{"formula": "Ta2MnAl3", "sg": "R-3m", "xc": "r2SCAN meta-GGA", "volume [Å³ per atom]": 15.2}
{"formula": "Ag2HgSnTe4", "sg": "I-42m", "xc": "HSE06+D3", "volume [Å³ per atom]": 32.1}
{"formula": "MgPd6Tl", "sg": "Fm-3m", "xc": "r2SCAN meta-GGA", "volume [Å³ per atom]": 15.9}
{"formula": "ThOTe", "sg": "P4/nmm", "xc": "r2SCAN meta-GGA", "volume [Å³ per atom]": 24.4, "expt.": "volume 21.47 Å³/atom (diffraction)"}
{"formula": "TiW2Si6", "sg": "I4/mmm", "xc": "r2SCAN meta-GGA", "volume [Å³ per atom]": 13.6}
{"formula": "K5ThF9", "sg": "Cmc21", "xc": "r2SCAN+rVV10", "volume [Å³ per atom]": 17.1, "expt.": "volume 18.11 Å³/atom (diffraction)"}
{"formula": "Ni4GaGe3", "sg": "Pmc2_1", "xc": "r2SCAN meta-GGA", "volume [Å³ per atom]": 13.2}
{"formula": "TmCo2Ga3", "sg": "Cmcm", "xc": "r2SCAN meta-GGA", "volume [Å³ per atom]": 15.2}
{"formula": "BaMg4Sn2", "sg": "P4_2/mnm", "xc": "r2SCAN meta-GGA", "volume [Å³ per atom]": 27.6}
{"formula": "ikunolite (Bi4S3)", "xc": "r2SCAN+rVV10", "volume [Å³ per atom]": 28.5, "expt.": "volume 27.83 Å³/atom (diffraction)"}
{"formula": "ScTi2Pb", "sg": "Cmcm", "xc": "r2SCAN meta-GGA", "volume [Å³ per atom]": 20.6}
{"formula": "Ag2ZnGeTe4", "sg": "I-4", "xc": "HSE06 hybrid DFT", "volume [Å³ per atom]": 30.8}